Task: estimate the HSE06 result for Co2CuAl4 (No. 12) (remark: doubtful: it includes the strain energy of another functional's geometry).
Answer: energy of formation -0.1 eV per atom

Q: What does RPA@r²SCAN give for CdGeGa2O5 (No. 156)?
A: The energy of formation is -1.4 eV per atom.

Q: What does rev-vdW-DF2 give for Mo2HfSe6 (No. 12)?
A: The energy of formation is -0.8 eV per atom.

Task: estimate the HSE06 result for GaAl4N2P3 (No. 119) (remark: doubtful: it includes the strain energy of another functional's geometry).
Answer: energy of formation -0.7 eV per atom

Task: estimate the optB86b-vdW result for GeBi2S2Te2 (No. 25) (remark: doubtful: it includes the strain energy of another functional's geometry).
Answer: energy of formation -0.2 eV per atom

Task: estimate the PBEsol result for ordered Mg0.5Zn0.5Rh2Ga (No. 119).
Answer: energy of formation -0.7 eV per atom

Task: estimate the PBEsol result for Zr4NbC3N2 (No. 166).
Answer: energy of formation -1.3 eV per atom

Task: estimate the r2SCAN result for BaMgAg2Al (C2).
Answer: energy of formation -0.2 eV per atom

Task: estimate the PBEsol result for TiSb (P213).
Answer: energy of formation -0.6 eV per atom
As measured, TiSb (P63/mmc) has a formation enthalpy of -126.6 kJ/mol (powder, 298 K, high-temperature direct synthesis calorimetry).

Task: estimate the PET-OMat-S (machine-learned potential) result for ScSbS (P4/nmm).
Answer: energy of formation -1.1 eV per atom

Task: estimate the PBEsol result for Ti2TaMoCu2 (P4mm).
Answer: energy of formation -0.2 eV per atom

Q: What does r2SCAN give for Ca2FeRu3Si2P2 (No. 45)?
A: The energy of formation is -0.8 eV per atom.

Task: estimate the LDA result for CaGaAsO (No. 186) (remark: doubtful: it includes the strain energy of another functional's geometry).
Answer: energy of formation -1.7 eV per atom

Q: What does vdW-DF2 give for Sn5Cd2Se3Te4 (No. 44) (remark: doubtful: it includes the strain energy of another functional's geometry)?
A: The energy of formation is -0.2 eV per atom.

Q: What does optB86b-vdW give for TiWS3Se (P3m1) (remark: doubtful: it includes the strain energy of another functional's geometry)?
A: The energy of formation is -1.1 eV per atom.

Task: estimate the PET-MAD-S 1.6 (machine-learned potential) result for PtPdSb4 (No. 74) (remark: doubtful: it relaxed to a cell whose proportions differ from the given one's by over 8%).
Answer: energy of formation -0.1 eV per atom

Task: estimate the PBEsol result for Ti5Co4Al (No. 123).
Answer: energy of formation -0.4 eV per atom

Task: estimate the rVV10 result for C16H12O2 (P21).
Answer: energy of formation -0.2 eV per atom

Q: What does PBEsol give for ordered NaI1.5Br0.5 (No. 12)?
A: The energy of formation is -1.0 eV per atom.

Task: estimate the PBEsol result for Zr6NiBi2 (No. 189).
Answer: energy of formation -0.4 eV per atom

Task: estimate the PBEsol result for MgCuZn4O6 (No. 143).
Answer: energy of formation -1.5 eV per atom

Q: What does WC give for ordered Ta0.25Nb0.75N (No. 8) (remark: doubtful: it includes the strain energy of another functional's geometry)?
A: The energy of formation is -1.5 eV per atom.

Task: estimate the MS1 result for BaPbHf2O6 (Fm-3m).
Answer: energy of formation -3.1 eV per atom

Q: What does PBEsol give for ordered Hf0.5Ti0.5WSi2 (No. 47)?
A: The energy of formation is -0.3 eV per atom.